Calculated properties

Crystal	Space group	Case	Method	Remark	Theoretical E_gap [eV]	observed
Al1 B1 Ga1 Sb3	Imm2	-	HSE06	-	0.62	-
Se2 Te6 Ti1 Zr3	P2/m	(001) in-plane biaxial strain of +2%, no out-of-plane cell relaxation	HSE06+D3(BJ)	-	0.00	-
Hf3 Ir6 Mg2 Mn1	Immm	-	vdW-DF	-	0.00	-
lithium zinc phosphide	F-43m	pressure: 9 GPa	PBEsol	-	0.96	LiZnP (F-43m) at ambient pressure: band gap = 2.04 eV (direct)
dihafnium nitride	P-3m1	-	HSE06	-	0.00	-
Pt1 Ru1 Sc1 Zr1	F-43m	+1% (001) biaxial strain	HSE06	-	0.00	-
Ag1 B1 Zn2	R3m	-	vdW-DF3-opt2	-	0.00	-
boron nitride	Fmm2	shear strain of +6.75% between the [001] and [100] directions	TASK	-	4.94	unstrained BN (phase not stated): band gap = 6.4 eV (300 K, indirect)
barium aluminate	Ama2	-	HSE06	-	5.59	BaAl2O4 (P63): band gap = 5.8 eV (approximate)
InPS4	I-4	+1.5% uniaxial strain along [001]	HSE06	-	3.54	unstrained InPS4 (I-4): band gap = 3.44 eV
MnAgZnIn	P4mm	-0.75% uniaxial strain along [110]	HSE06	doubtful: it relaxed to a cell whose proportions differ from the given one's by over 8%	0.00	-
CdSiN2	I-42d	at 8 GPa	M06-HF	-	9.77	-
B1 aluminum nitride	-	-	HISS	-	6.96	AlN (2H, P63mc): band gap = 6.2 eV (direct)
Zn4SnTe5	R-3m	-	HISS+SOC	-	0.00	-
C2 Hg1 N2	I-42d	pressure: 1 GPa	HSE06+D3(BJ)	-	6.08	-
Ba2 Cd1 O3	P-3m1	-	DD-RSH-CAM	-	3.97	-
SrCa2S3	P-3m1	-	PBEsol	-	2.17	-
Cd1 Mg1 O2	Pmmn	-	LDA (VWN)	-	1.05	-
Al1 Ga3 P3 Sb1	Amm2	-	r2SCAN0	doubtful: differences from other cells or methods may come from unequal k-meshes, smearings or other settings	1.86	-
Be1 Hg2 Te4 Zn1	R3m	+2.4% (10-10) biaxial strain	evGW0@r2SCAN	-	0.53	-
chalcopyrite CdSnP2	I-42d	-	LMBJ	-	1.17	band gap = 1.23 eV (77 K, direct, A transition, photoluminescence)
NaAlS2	I-4m2	-	HSE06	-	3.56	-
zinc-blende gallium nitride	-	-	HSEsol	-	3.15	band gap = 3.24 eV (zincblende, 300 K, direct)
Cu2 Sr1 Te2	I4/mmm	-	rev-vdW-DF2	-	0.15	-